{"compound": "Ni2AlO4", "space_group": "I41/amd", "method": "HSEsol", "remark": "not the ground state", "net magnetic moment [μB/atom]": 0.0}
{"compound": "ordered In₀.₅Ga₀.₅N", "space_group": "P3m1", "system": "+0.75% uniaxial strain along [1-100]", "method": "DFT (PBEsol)", "energy relative to the unstrained cell [meV/atom]": 0.421, "uniaxial stress, positive in tension [GPa]": 1.449}
{"compound": "HfO2", "space_group": "Pca21", "system": "+2% uniaxial strain along [100]", "method": "AM05", "remark": "doubtful", "mean electron effective mass [m_e]": 1.52}
{"compound": "SiCO4", "space_group": "Cc", "method": "LAK", "remark": "doubtful", "hole mass (harmonic mean over directions) [m_e]": 3.711}
{"compound": "double perovskite Ba₂MgWO₆", "space_group": "Fm3̄m", "system": "-0.8% biaxial strain in the (001) plane", "method": "HSE06@PBE", "computed band gap [eV]": 4.6}
{"compound": "HfTiO4", "space_group": "P-4m2", "method": "MACE-MPA-0+D3(BJ) (machine-learned potential)", "volume [Å³/atom]": 10}
{"compound": "SnSe2", "system": "sheet, +1.2% uniaxial strain in its plane, at right angles to a shortest lattice vector", "method": "HSE06@PBE", "electron affinity [eV]": 5.2}
{"compound": "HfTiIr4", "space_group": "F-43m", "method": "PET-MAD-S 1.6 (machine-learned potential)", "formation energy [eV/atom]": -0.6}
{"compound": "AlB2-type WB2", "space_group": "P6/mmm", "method": "DFT (LDA)", "elastic constant C13 [GPa]": 282.1, "elastic constant C33 [GPa]": 439.1, "elastic constant C44 [GPa]": 158.9}
{"compound": "rock-salt TiC", "method": "optB86b-vdW", "volume [Å³/atom]": 10, "expt.": "volume 10.13 Å³/atom (diffraction)"}
{"compound": "TlAlH₄", "space_group": "I4/mcm", "method": "PET-MAD-S 1.6 (machine-learned potential)", "formation energy [eV/atom]": 0.1}
{"compound": "GeSc2Se2Te2", "space_group": "Imm2", "system": "-3.6% uniaxial strain along [001], other dimensions held", "method": "DFT (PBE)", "mean electron effective mass [m_e]": 0.44}
{"compound": "ordered GeSe₀.₂₅S₀.₇₅", "space_group": "Pm", "method": "vdW-DF2", "remark": "doubtful: it includes the strain energy of another functional's geometry", "energy relative to the R3m order [meV/atom]": 2.166}
{"compound": "HfTaN", "space_group": "Pm", "system": "Pm order with 50% unlike pairs", "method": "LAK", "remark": "doubtful: it includes the strain energy of another functional's geometry", "formation energy [eV/atom]": -1.1}
{"compound": "ReCoCuPb", "space_group": "F4̄3m", "method": "DFT (PBE)", "density [g/cm³]": 13.98, "mean distance to the nearest neighbour [Å]": 2.710, "lattice constant a [Å]": 6.258, "mean distance from the Re site to its 8 nearest neighbours [Å]": 2.710}
{"compound": "ordered CdSe₀.₅S₀.₂₅Te₀.₂₅", "space_group": "Pmm2", "system": "-3% uniaxial strain along [100]", "method": "HSE06@PBE", "computed band gap [eV]": 0.9}
{"compound": "tetragonal rutile SnO₂", "method": "DFT (PBEsol)", "mean electron effective mass [m_e]": 0.18, "expt.": "electron mass 0.3 m_e (density-of-states)"}
{"compound": "RhCuAl₂", "space_group": "Fm3̄m", "method": "PET-OMat-S (machine-learned potential)", "formation energy [eV/atom]": -0.6}
{"compound": "Tl2LiSbI6", "space_group": "Fm-3m", "method": "DFT (PBEsol)", "mean electron effective mass [m_e]": 0.35}
{"compound": "ordered Sn₀.₅Ge₀.₂₅Si₀.₂₅", "space_group": "P3m1", "system": "at 4.5 GPa", "method": "DFT (PBE)", "lattice constant a [Å]": 4.220, "lattice constant c [Å]": 6.961, "density [g/cm³]": 5.229, "mean distance to the nearest neighbour [Å]": 2.585}
{"compound": "MnCoSn₂", "space_group": "P2/m", "method": "DFT (LDA)", "density of states within about 0.4 eV of the Fermi level [states/eV per atom]": 0.816, "spin polarisation near the Fermi level [%]": -35.02, "largest spin moment on one atom [μB]": 2.486}
{"compound": "NaCrO2", "space_group": "C2/m", "system": "+3% biaxial strain in the (001) plane, other dimensions held", "method": "DFT (PBEsol)", "remark": "doubtful", "mean electron effective mass [m_e]": 1.41}
{"compound": "gamma-Mg₂GeO₄", "method": "MS2", "volume [Å³/atom]": 10, "expt.": "volume 10.01 Å³/atom (diffraction)"}
{"compound": "Cu2ZnHfO4", "space_group": "P-3m1", "method": "vdW-DF", "remark": "doubtful: it includes the strain energy of another functional's geometry", "formation energy [eV/atom]": -1.7}